| formula | symmetry | method | result | measured |
|---|---|---|---|---|
| orthorhombic intermetallic YAl | Cmcm, orthorhombic | GGA-PBE | density 3.88 g/cm³; energy above competing phases 19 meV/atom; cohesive energy 4.23 eV/atom; states at Fermi level 0.99 per eV per atom | density 3.921 g/cm³ (X-ray density) |
| monoclinic Ge5Sb2Te5 | Cm, monoclinic | r2SCAN+D4 | density 6.06 g/cm³; energy above competing phases 47 meV/atom | - |
| hexagonal ScReOs2B2 (scandium rhenium osmium boride) | P-62m, hexagonal | r²SCAN | volume 12.0 Å³ per atom | - |
| defect stannite ZnGa2Se4 | I-42m | HSEsol | calculated least direct gap 2.07 eV; density 5.29 g/cm³; energy above competing phases 7 meV/atom | band gap 2.32 eV (defective stannite, single crystal, 298 K, optical absorption); ZnGa2Se4 (phase not stated): density 5.21 g/cm³ (defect chalcopyrite structure uncertain) |